Simulation summary

D03 Fe3Ga (space group Fm-3m), Au substituting for Fe (next to 4 Fe and 4 Ga), 1 in 24
functional: optPBE-vdW
remark: doubtful: it includes the strain energy of another functional's geometry
substitution energy E$_{sub}$: 0.51 eV

stannite Cu2ZnSiTe4 (space group I-42m), Re substituting for Cu, 1 in 10
functional: vdW-DF
remark: doubtful: it includes the strain energy of another functional's geometry
substitution energy E$_{sub}$: 3.72 eV

SrAu$_{2}$P (space group #119), tellurium-on-phosphorus substitution, site fraction 1/9
functional: DFT (r2SCAN)
lattice constant a: 4.404 angstrom
unit-cell parameter c: 9.811 angstrom
average bond length at the dopant site (4 nearest neighbors): 2.772 angstrom
ΔV/V (per-atom volumes): 3.209 %

Cu8Ti2Pt (space group C2/m)
functional: PET-OMat-S (machine-learned potential)
VRH shear modulus G: 49.07 GPa
Young's modulus E in the Hill approximation: 132.8 GPa
highest phonon frequency at q = 0 for the cell used in the calculation: 262.7 1/cm
E$_{mix}$ (ref. Cu$_{8}$Ti$_{3}$ and Cu$_{8}$Pt$_{3}$, both C2/m): -3.575 meV/atom
isotropic Poisson ratio (VRH): 0.353
polycrystalline P-wave velocity: 4.836 km/s

Mo$_{2}$GaC MAX phase (space group #194), boron-on-carbon substitution, site fraction 1/8
functional: DFT (PBEsol)
substitution energy E$_{sub}$: -0.37 eV

LaIr$_{2}$Zn$_{2}$B (space group #123), neutral antisite zinc on the boron sublattice, 24-atom supercell, referenced to the pure elements
functional: PET-OMAD-S (machine-learned potential)
ΔE$_{f}$: 1.84 eV

BaSrNCl (space group #160), (11$\bar{2}$0) surface, 7.9 Å thick film
functional: r²SCAN+D4+SOC
E$_{vac}$ − E$_{VBM}$: 2.29 eV

ZrSn2S6 (space group P-31m), sheet, 1 layer
functional: rVV10
E$_{f}$: -0.74 eV/atom

SnZrNb$_{2}$S$_{8}$ (space group #156), aluminum-on-tin substitution, site fraction 1/4
functional: r²SCAN+rVV10+SOC
remark: doubtful: it includes the strain energy of another functional's geometry
substitution energy E$_{sub}$: -1.13 eV

Rh$_{2}$Pt (space group #164)
functional: DFT (r2SCAN)
density of states within about 0.4 eV of the Fermi energy: 1.475 states/eV per atom

sanmartinite (ZnWO$_{4}$), copper-on-tungsten substitution, site fraction 1/4
functional: r²SCAN+rVV10
net spin magnetization integrated over the cell: 3 μ_B
largest on-site spin moment: 0.938 μ_B

tetragonal Zn$_{3}$P$_{2}$, bromine-on-phosphorus substitution (site 1 of 3), site fraction 1/16
functional: PBEsol+D3(BJ)
computed occupied-unoccupied gap: 0.000 eV

Sn2Si5C (space group Cm)
functional: DFT (r2SCAN)
density of states within about 0.2 eV of the Fermi energy: 0.030 states/eV per atom

Pd$_{2}$InGa (space group #194), tin-on-indium substitution, site fraction 1/8
functional: DFT (r2SCAN)
substitution energy E$_{sub}$: 0.03 eV

Hg$_{2}$Zn$_{3}$SeTe$_{4}$ (space group #8), antimony-on-tellurium substitution (site 3 of 4), site fraction 1/12
functional: DFT (PBEsol)
substitution energy E$_{sub}$: 1.15 eV

Ta$_{2}$GaC (space group #160)
functional: SevenNet-0 (machine-learned potential)
VRH shear modulus G: 51.60 GPa
Young's modulus E in the Hill approximation: 140.9 GPa
c$_{11}$: 234.1 GPa
c$_{12}$: 123.7 GPa
c$_{13}$: 151.8 GPa
c$_{33}$: 249.9 GPa

Nb2Sn3S10 (space group C2/m), sheet, 2 layers
functional: vdW-DF-cx
EA: 5.76 eV

ScPt$_{2}$Ge (space group #63)
functional: DFT (PBEsol)
bulk modulus B: 177 GPa

LiBaBiI$_{3}$Cl$_{3}$ (space group #1)
functional: DFT (PBEsol)
remark: doubtful
conduction-band effective mass: 0.52 m₀

Sr2MnSi2O7 (space group P-421m), neutral Mn vacancy, 48-atom cell, from the pure elements
functional: DFT (r2SCAN)
ΔE$_{f}$: 4.78 eV

trigonal BaSi2 (space group P-3m1)
functional: MS0
density of states within about 0.4 eV of the Fermi energy: 0.216 states/eV per atom

Ba$_{2}$In$_{2}$O$_{5}$ (space group #25)
functional: r²SCAN+rVV10
computed largest energy gap near the Fermi level: 0.884 eV
computed occupied-unoccupied gap: 0.884 eV
lab value: Ba2In2O5 (Ima2): optical gap = 2.94 eV (at an unstated temperature, by diffuse reflectance spectroscopy, on a polycrystal)

SrPdMnGe$_{2}$ (space group #119), neutral palladium-site vacancy, 25-atom supercell
functional: PBEsol+DMFT
maximum dynamically screened moment of a d shell in the paramagnetic state: 3.347 μ_B
maximum short-time (τ = 0) d-shell moment: 3.536 μ_B

Sc$_{6}$Bi$_{2}$Se$_{11}$S (space group #6)
functional: DFT (PBEsol)
hole conductivity effective mass (directional harmonic mean): 0.552 m₀
E$_{mix}$ (ref. Sc$_{3}$BiS$_{6}$ and Sc$_{3}$BiSe$_{6}$, both P21/m): -1.806 meV/atom